First-principles data

dicobalt phosphide (Fm-3m), +2.25% biaxial strain in the (001) plane, other dimensions held
functional: DFT (LDA)
computed band gap: 0.0 eV

ReSSe (R3m)
functional: PBE+D3(BJ)
density of states within about 0.2 eV of the Fermi energy: 0.709 states/eV per atom
avg. Fermi velocity vF: 3.434 10⁵ m/s

FeO (P42/mmc), on the lattice of CuO
functional: DFT-PBE
density of states within about 0.2 eV of the Fermi energy: 1.267 states/eV per atom
avg. Fermi velocity vF: 1.601 10⁵ m/s
electron spin polarization in an energy window around EF: -51.67 %
maximum site-projected spin moment: 2.603 μB
measured: FeO (Fm-3m): ordered moment = 4.03 μB (for Fe, for the composition Fe₀.₉₉O, at 8 K, by neutron diffraction, on a powder)

GaSc2N3 (P-3m1), on the lattice of Sc2AlN3
functional: DFT (LDA)
computed min. direct gap: 1.802 eV

AlIn3N3As (R3m)
functional: DFT-PBE
mass density: 5.855 g/cm3
mean nearest-neighbour (NN) spacing: 2.100 Å
lattice parameter a: 7.224 Å
unit-cell edge length c: 9.195 Å
mean N-site bond distance (CN = 4): 2.183 Å

rubidium niobate (P4mm)
functional: DFT-PBEsol
incompressibility: 59 GPa

manganese(II) telluride (P63/mmc), -1% biaxial strain in the (0001) plane
functional: DFT-PBEsol
remark: doubtful
unit-cell edge length c: 6.237 Å
maximum first-shell Mn–neighbour separation r_max: 3.119 Å
measured: unstrained MnTe (α, NiAs type, P63/mmc): a = 4.13, c = 6.672 Å (175 K)

TaBiSn2O6 (P4/mmm), on the lattice of Pb2BiTaO6
functional: DFT-r2SCAN
density of states within about 0.2 eV of the Fermi energy: 0.200 states/eV per atom

epsilon-tantalum mononitride (P-62m), -1.5% biaxial strain in the (10-10) plane
functional: DFT-PBE
density of states within about 0.2 eV of the Fermi energy: 0.096 states/eV per atom
E(ε) − E(0): 10.63 meV/atom
half-trace of the in-plane stress tensor (compression negative): -9.851 GPa

W4Mo3 (Fmmm)
functional: LAK
average volume per atom: 16 Å^3/atom

Mn2PCl (R-3m)
functional: PBE+U
directionally averaged hole effective mass (harmonic mean): 0.817 mₑ
maximum site-projected spin moment: 4.340 μB

Sn2Si4CGe5 (P3m1)
functional: DFT (LDA)
remark: doubtful: it includes the strain energy of another functional's geometry
formation energy from the elements: 0.3 eV atom⁻¹

TlNa2AgO2 (I4mm)
functional: DFT-PBEsol
incompressibility: 39 GPa

KBiSn2O6 (Amm2)
functional: DFT-r2SCAN
effective mass of electrons: 0.33 mₑ

NbTaAs2 (Imm2), -0.5% biaxial strain in the (001) plane
functional: DFT-PBEsol
lowest optical phonon frequency at Γ (imaginary shown as negative): 134.3 cm^-1

BiSnSbS4 (I-4m2)
functional: DFT-PBE
mass density: 5.303 g/cm3
mean nearest-neighbour (NN) spacing: 2.775 Å
lattice parameter a: 5.667 Å
unit-cell edge length c: 11.27 Å
average distance from the S site to its first coordination shell: 2.829 Å

MoSiAs (P4/nmm)
functional: MACE-MPA-0 (machine-learned potential)
elastic stiffness c44: 97.07 GPa
polycrystalline Poisson's ratio ν (Hill average): 0.308
vL (polycrystal): 6.457 km/s
polycrystalline transverse sound velocity: 3.400 km/s
Debye temperature from elastic wave velocities: 454.4 K

cubic double perovskite TaPb2ScO6
functional: DFT-PBE
remark: doubtful: it includes the strain energy of another functional's geometry
total-energy difference E − E_P4/mmm: -24.10 meV/atom

GaIn3S6 (R3), -3% biaxial strain in the (0001) plane
functional: revTPSS
average volume per atom: 21 Å^3/atom

distrontium nitride (R-3m)
functional: DFT-r2SCAN
density of states within about 0.2 eV of the Fermi energy: 0.291 states/eV per atom
avg. Fermi velocity vF: 5.125 10⁵ m/s

HfSSe, atomically thin sheet
functional: DFT (LDA)
remark: doubtful
CBM depth below vacuum: 5.2 eV

ZrMoPCl (Pmm2)
functional: PBE+D3(BJ)
average volume per atom: 17 Å^3/atom

Sb2SSeTe (R3m)
functional: PBE+D3(BJ)
lowest optical phonon frequency at Γ (imaginary shown as negative): 49.97 cm^-1

Sn3SiO8 (Cmmm), +3% biaxial strain in the (100) plane
functional: GLLB-SC
effective mass of electrons: 0.24 mₑ